{"compound": "monoclinic Nb3Ag2O7F3", "space_group": "P21", "method": "r2SCAN", "volume per atom [Å³/atom]": 12.7}
{"compound": "hexagonal IrMo3C2", "space_group": "P-6m2", "method": "r2SCAN", "volume per atom [Å³/atom]": 11.9}
{"compound": "orthorhombic CrInO3", "space_group": "Pnma", "method": "r2SCAN+U", "volume per atom [Å³/atom]": 10.5}
{"compound": "rhombohedral Pb5O8", "space_group": "R-3m", "method": "HSE06", "volume per atom [Å³/atom]": 19.8}
{"compound": "monoclinic MoW2TaNaO12", "space_group": "C2/c", "method": "HSE06", "volume per atom [Å³/atom]": 16.2}
{"compound": "rhombohedral ThLi8Te6", "space_group": "R-3", "method": "r2SCAN+rVV10", "volume per atom [Å³/atom]": 25.4}
{"compound": "orthorhombic Mg3Lu2O6", "space_group": "Fddd", "method": "r2SCAN", "volume per atom [Å³/atom]": 11.8}
{"compound": "B2O3-II", "experiment": "B2O3 (P3121): volume 9.05 Å³/atom (diffraction)", "method": "r2SCAN", "volume per atom [Å³/atom]": 7.5}
{"compound": "trigonal Pd2NiTe4", "space_group": "P3m1", "method": "vdW-DF-cx", "volume per atom [Å³/atom]": 21.7}
{"compound": "Li3La2As3", "space_group": "P63/mcm", "method": "r2SCAN+rVV10", "volume per atom [Å³/atom]": 25.1}
{"compound": "tetragonal CsAuI3 perovskite", "space_group": "I4/mmm", "experiment": "volume 41.49 Å³/atom (297 K, diffraction)", "method": "r2SCAN+rVV10", "volume per atom [Å³/atom]": 40.5}
{"compound": "orthorhombic SnGa4O7", "space_group": "Pmn21", "method": "r2SCAN", "volume per atom [Å³/atom]": 14.6}
{"compound": "Cs3SeS4", "space_group": "P-1", "method": "r2SCAN+rVV10", "volume per atom [Å³/atom]": 35.1}
{"compound": "Rh2Mo3O12", "space_group": "Cmmm", "method": "r2SCAN+U", "volume per atom [Å³/atom]": 11.3}
{"compound": "CsDyIr4Ge4", "space_group": "P4/mmm", "method": "r2SCAN", "volume per atom [Å³/atom]": 21.4}
{"compound": "orthorhombic CuRu2La3", "space_group": "Pnma", "method": "r2SCAN", "volume per atom [Å³/atom]": 23.1}
{"compound": "monoclinic ZrInF7", "space_group": "P21/c", "method": "r2SCAN", "volume per atom [Å³/atom]": 13.8}
{"compound": "hexagonal Ga3Ba7", "space_group": "P63mc", "method": "r2SCAN+rVV10", "volume per atom [Å³/atom]": 45.9}
{"compound": "α-PbO", "experiment": "volume 19.84 Å³/atom (diffraction)", "method": "optB86b-vdW", "volume per atom [Å³/atom]": 20.3}
{"compound": "monoclinic Ge", "space_group": "C2/m", "experiment": "Ge (Fd-3m): volume 22.64 Å³/atom (298 K, diffraction)", "method": "r2SCAN+rVV10", "volume per atom [Å³/atom]": 23.0}
{"compound": "ZrTc4Ge2", "space_group": "P42/mnm", "method": "r2SCAN", "volume per atom [Å³/atom]": 15.8}
{"compound": "RbKGa2O4", "space_group": "I-4", "method": "HSE06", "volume per atom [Å³/atom]": 15.9}
{"compound": "zircon-type LuVO4", "space_group": "I41/amd", "experiment": "volume 12.80 Å³/atom (298 K, diffraction)", "method": "r2SCAN", "volume per atom [Å³/atom]": 12.8}
{"compound": "triclinic Al8Ga5MgSr3Li3N16", "space_group": "P1", "method": "r2SCAN", "volume per atom [Å³/atom]": 11.9}